DFT results

At the HSE06 level, In2AlP2As [P3m1] (ε_biax = -0.8% in the (0001) plane) shows a mean electron mass of 0.11 m_e. According to HSE06+D3, C6H6IN [P2_1/m] has a lattice constant a of 6.181 Å, a lattice constant b of 6.743 Å, a lattice constant c of 8.267 Å, a density of 2.114 g/cm³, a mean distance to the nearest neighbour of 1.214 Å and a β of the conventional cell of 92.90 °. At the MACE-MPA-0 (machine-learned potential) level, LaLuPBi [R3m] shows a volume of 28 Å³/atom. According to r2SCAN, TaRh2Al5 [I4/mmm] has an energy of formation of -0.7 eV/atom. According to PBEsol, Fe2PdAl2B2 [Cmmm] (ε_biax = -2.4% in the (001) plane) has a volume of 10 Å³/atom. According to HSE06, Ca2CrN3 [P-1] has a volume of 14 Å³/atom. When it is measured, the volume is 13.78 Å³/atom (173 K, diffraction). According to B1WC, LiZnCdGaSe4 [I-4] (+2.25% biaxial strain parallel to (110), zero out-of-plane strain) has a calculated band gap of 2.2 eV. According to HSE06, Fe4Co5 [I4/mmm] has a calculated band gap of 0.0 eV.